First-principles data

Pb4HfZr3S12 [Pm]; PET-OMAD-S+D3(BJ) (machine-learned potential); average volume per atom: 21.4 Å³/atom
tetragonal rutile vanadium(IV) oxide; DFT-PBEsol; average volume per atom: 9.7 Å³/atom; vs measured: volume = 9.77 Å³/atom (diffraction)
orthorhombic LuYNi₂In [Amm2, No. 38]; MACE-MPA-0 (machine-learned potential); average volume per atom: 20.1 Å³/atom
L11 CoPt [R3̄m, No. 166]; DFT-PBE; average volume per atom: 13.6 Å³/atom; vs measured: CoPt (P4/mmm): volume = 13.34 Å³/atom (diffraction)
alpha-zirconium monosilicide [Pnma, No. 62]; SevenNet-0 (machine-learned potential); average volume per atom: 17.8 Å³/atom; vs measured: volume = 17.41 Å³/atom (diffraction)
Ge2MnTe4 [R3m]; rev-vdW-DF2; average volume per atom: 26.8 Å³/atom
orthorhombic CaCdF₄ [Pmmn, No. 59]; PET-MAD-S 1.6 (machine-learned potential); average volume per atom: 13.2 Å³/atom
cubic Zn₄Te₃Se [P4̄3m, No. 215]; PBE+U; average volume per atom: 28.2 Å³/atom
monoclinic InGa₂AlP₄ [Pm, No. 6]; DFT-PBEsol; average volume per atom: 21.4 Å³/atom
orthorhombic Ta₂GeSi₃ [Amm2, No. 38]; DFT-PBEsol; average volume per atom: 14.8 Å³/atom
BaSrHgAs2 [P3m1]; SevenNet-l3i5 (machine-learned potential); average volume per atom: 31.7 Å³/atom
zincblende mercury(II) telluride; SevenNet-l3i5 (machine-learned potential); average volume per atom: 36.9 Å³/atom; vs measured: volume = 33.85 Å³/atom (diffraction)
YRu2Si2 [I4/mmm]; DFT-PBEsol; average volume per atom: 16.3 Å³/atom
trigonal Li₂ZnSi₃ [P3m1, No. 156]; PET-OMat-S (machine-learned potential); average volume per atom: 15.6 Å³/atom
ferroelectric lithium metaniobate; RPBE; average volume per atom: 11.3 Å³/atom; vs measured: volume = 10.55 Å³/atom (diffraction)
orthorhombic TiSi₃O₈ [Immm, No. 71]; DFT-r2SCAN; average volume per atom: 8.5 Å³/atom
rocksalt niobium(IV) carbide; DFT-PBE; average volume per atom: 11.2 Å³/atom; vs measured: volume = 11.16 Å³/atom (diffraction)
rhombohedral Mg₂Cd₃Te₅ [R3m, No. 160]; DFT-PBEsol; average volume per atom: 33.9 Å³/atom
trigonal Ga₂NP [P3m1, No. 156]; DFT-r2SCAN; average volume per atom: 15.6 Å³/atom
monoclinic W₃MoSTe₇ [Pm, No. 6]; PBE+D3(BJ); average volume per atom: 23.6 Å³/atom
rocksalt hafnium(IV) carbide [Fm3̄m, No. 225]; DFT (LDA); average volume per atom: 12.0 Å³/atom
rhombohedral InGaAsBi [R3m, No. 160]; DFT-r2SCAN; average volume per atom: 30.4 Å³/atom
TiVO4 [Pmn21]; PET-OMat-S (machine-learned potential); average volume per atom: 16.8 Å³/atom
orthorhombic SnScSbS₄ [F222, No. 22]; DFT-PBEsol; average volume per atom: 22.9 Å³/atom